Calculated properties

AgBiTe2 [R-3m, no. 166], input structure in space group R-3m by DFT (LDA) -> volume 27.4 Å³/atom [observed: AgBiTe2 (P-3m1): volume = 29.89 Å³/atom (diffraction)]
C2La2Ni2SiSn [P4mm, no. 99] by DFT-PBEsol -> volume 17.1 Å³/atom
C4H7I2NS2 [Cc], at 5 GPa by rVV10 -> volume 12.2 Å³/atom [observed: C4H7I2NS2 (Cc) at ambient pressure: volume = 15.58 Å³/atom (293 K, diffraction)]
CdCs2GeO4 [I-4, no. 82] by DFT-r2SCAN -> volume 19.7 Å³/atom
CeCuHf2N4 [Cmcm, no. 63] by DFT-PBEsol -> volume 12.0 Å³/atom
F6PtTl2 [P-3m1, no. 164], +1.5% uniaxial deformation along [1-100] by PET-OMat-S (machine-learned potential) -> volume 17.8 Å³/atom
Zn2PN3 [Cmc21], -2.4% uniaxial strain along [100] by DFT-HSE06 -> volume 10.4 Å³/atom
C10H8Br2Cl2N2Pt [P-1, no. 2], pressure: 2 GPa by rVV10 -> volume 11.7 Å³/atom [observed: C10H8Br2Cl2N2Pt (P-1) at ambient pressure: volume = 13.07 Å³/atom (150 K, diffraction)]